DFT results

CrB-type tantalum monoboride was studied in r²SCAN, where its mean atomic volume equals 11 Å^3/atom. In experiments on it, the volume is 11.21 Å³/atom (diffraction).

Within LDA, B3N2As (I-4m2) (at 7.5 GPa) is found to have a calculated Eg of 0.8 eV.

Mg6SSe2Te3 (Pm) was studied in r2SCAN-L, where its harmonic average of the effective mass of holes over crystal directions equals 0.760 m_e.

Within r²SCAN, KNaZn3O4 (Cm) is found to have a softest optical mode frequency at q = 0 (negative if unstable) of 99.18 cm⁻¹, an orientationally averaged electronic relative permittivity εr,∞ of 3.668 and an orientationally averaged refractive index in the long-wavelength limit of 1.915.

Within LDA, magnesium cyanamide (R-3m) ((0001) in-plane biaxial strain of +2.25%, no out-of-plane cell relaxation) is found to have a total energy per atom referenced to zero strain of 5.660 meV atom⁻¹ and a ⟨σ∥⟩ (tension positive) of 4.352 GPa.

K2TeCl4I2 (I4/m) was studied in HSE, where its calculated Eg equals 2.6 eV.

Within mBEEF, potassium hexachloroplumbate (P-3m1) is found to have a mean atomic volume of 30 Å^3/atom.

Ti5Ga (Cmmm) (under uniaxial strain of +1% in the [001] direction) was studied in r²SCAN, where its cell parameter a equals 4.019 Å, its lattice constant b equals 12.24 Å, its cell parameter along the c axis equals 4.046 Å, its mass per unit volume equals 5.155 g/cm^3, its average distance from each atom to its closest neighbor equals 2.848 Å and its shortest Ti–neighbor distance in the first coordination shell equals 2.845 Å.